## barium metatantalate (P4/mmm)
r2SCAN results
remark: without LO-TO splitting
highest phonon wavenumber at q = 0 (without LO–TO splitting): 889 cm-1

## PtSnSeS2 (C2/m)
r2SCAN+rVV10 results
remark: without LO-TO splitting
highest phonon wavenumber at q = 0 (without LO–TO splitting): 379 cm-1

## AgGaGeSe4 (I-4), in the AgGaSiSe4 lattice
PBEsol results
remark: without LO-TO splitting
highest phonon wavenumber at q = 0 (without LO–TO splitting): 279 cm-1

## NbW3 (Immm)
HISS results
remark: without LO-TO splitting
highest phonon wavenumber at q = 0 (without LO–TO splitting): 279 cm-1

## In2S3 (R-3c), -0.5% biaxial strain in the (10-10) plane
PBEsol results
remark: without LO-TO splitting
highest phonon wavenumber at q = 0 (without LO–TO splitting): 337 cm-1
experiment: unstrained In2S3 (tetragonal defect spinel, I41/amd): highest zone-centre phonon 367 cm⁻¹ (Raman scattering)

## Ga2Al2Te5Se (Cm)
r2SCAN+D3(BJ) results
remark: without LO-TO splitting
highest phonon wavenumber at q = 0 (without LO–TO splitting): 298 cm-1

## InB3N4 (P-43m)
GFN1-xTB (tight binding) results
remark: without LO-TO splitting
highest phonon wavenumber at q = 0 (without LO–TO splitting): 892 cm-1

## CaAg2In (Fm-3m), at 4.5 GPa
PET-MAD-S 1.6 (machine-learned potential) results
remark: without LO-TO splitting
highest phonon wavenumber at q = 0 (without LO–TO splitting): 220 cm-1

## Ge3Si2C3 (Fmm2)
PBEsol results
remark: without LO-TO splitting
highest phonon wavenumber at q = 0 (without LO–TO splitting): 725 cm-1

## ordered Cs1.5Rb0.5AuAs0.5P0.5 (Pm), in the Cs3KAu2AsP lattice
r2SCAN results
remark: without LO-TO splitting
highest phonon wavenumber at q = 0 (without LO–TO splitting): 292 cm-1

## Mg2WO5 (Cmcm)
r2SCAN results
remark: without LO-TO splitting
highest phonon wavenumber at q = 0 (without LO–TO splitting): 889 cm-1

## PdPt2Bi2 (R-3m), (0001) in-plane biaxial strain of -2%
HSE06 results
remark: without LO-TO splitting
highest phonon wavenumber at q = 0 (without LO–TO splitting): 159 cm-1